| crystal | symmetry | case | experiment | theory | remark | result |
|---|---|---|---|---|---|---|
| CoNi6Al | P4/mmm, No. 123 | (112) slab | - | RPBE | - | ΔE_N (RPBE) -0.05 eV |
| Ca2Pt7InP3 | I-4m2, No. 119 | (116) slab | - | r²SCAN | - | molecular O2 adsorption energy (DFT, r2SCAN) -1.46 eV |
| dilead molybdate | C2/m, No. 12 | - | formation enthalpy = -1274 kJ/mol (298.15 K, solution calorimetry) | HSEsol | - | E_form -1.62 eV atom⁻¹ |
| ScFe4P2 | P42/mnm | - | - | r²SCAN | - | density ρ 6.00 g cm⁻³; formation energy with respect to competing phases 19 meV/atom; cohesive energy (E_coh) 4.82 eV atom⁻¹; D(E_F) 0.62 per eV per atom |
| Sr2DyMoO6 | P21/c | - | - | HSE | 4f moments left out; the magnetic order is undecided | net magnetization 0.10 μ_B/atom |
| silver selenide | Pnma, No. 62 | - | Ag2Se (P212121): band gap = 0.08 eV (293 K); Ag2Se (β, orthorhombic, P212121): band gap = 0.15 eV (bulk) | HSE | - | theoretical lowest direct bandgap 0.33 eV; theoretical E_gap with SO coupling 0.18 eV |
| ZrNb5C6 | C2/m | - | - | LDA | - | net magnetization 0.00 μ_B/atom |
| Tl3LaO6 | P21/m, No. 11 | - | - | r²SCAN | - | E_form -1.49 eV atom⁻¹ |
| CoTeO4 | P21/c | neutral O vacancy | - | r²SCAN | - | M_tot(with vacancy) − M_tot(pristine) 0.00 Bohr magnetons |
| Co3Sn2Si | P1, No. 1 | - | - | r²SCAN | - | net magnetization 0.00 μ_B/atom |
| Bi7O5F11 | C2 | - | band gap = 4.05 eV (UV-vis diffuse reflectance) | DD-r²SCANH with spin-orbit coupling | - | theoretical band-gap energy 5.77 eV |
| ScZrSn | P63/mmc, No. 194 | (11-20) slab | - | r²SCAN | - | workfunction 3.80 eV |
| ScMgCo4B4 | Cmmm | - | - | r²SCAN | - | net magnetization 0.00 μ_B/atom |
| Pm16MoSe7O48 | P-1, No. 2 | - | - | r²SCAN | - | density ρ 6.57 g cm⁻³; formation energy with respect to competing phases 59 meV/atom |
| TiNbB2 | Amm2, No. 38 | - | - | r²SCAN | - | shear modulus G 199 GPa; Young's modulus of elasticity 469 GPa |
| Ge2Te3 | P-31m, No. 162 | - | - | r²SCAN+D4 | - | theoretical band-gap energy 0.00 eV |
| ZrGeSb | P4/nmm, No. 129 | - | - | r²SCAN | - | E_form -0.65 eV atom⁻¹ |
| Nb2CAs MAX phase | P63/mmc, No. 194 | - | - | r²SCAN | - | shear modulus G 130 GPa; Young's modulus of elasticity 325 GPa |
| Zr2Pd2Au | Cmcm, No. 63 | - | - | r²SCAN | - | E_form -0.71 eV atom⁻¹ |
| Lu2MnTiO6 | P21/c | - | - | r²SCAN+U | - | maximum magnetic moment on an individual atom 4.15 Bohr magnetons; saturation magnetization 0.00 T; lowest energy among non-FM spin configurations, referenced to FM -2 meV per magnetic atom |
| Bi7Ga16NbS32 | I4, No. 79 | - | - | r²SCANh | the magnetic order is undecided | maximum magnetic moment on an individual atom 1.26 Bohr magnetons; saturation magnetization 0.02 T |
| Ba3LaO4 | R-3m | - | - | r²SCAN | - | net magnetization 0.00 μ_B/atom |
| Hg3In2Se6 | R3, No. 146 | - | - | HSEsol | - | theoretical lowest direct bandgap 0.89 eV; density ρ 6.89 g cm⁻³; formation energy with respect to competing phases 15 meV/atom |
| Pa2Ir6B | Fm-3m | - | - | r²SCAN+rVV10 | - | average volume per atom 15.7 Å3/atom |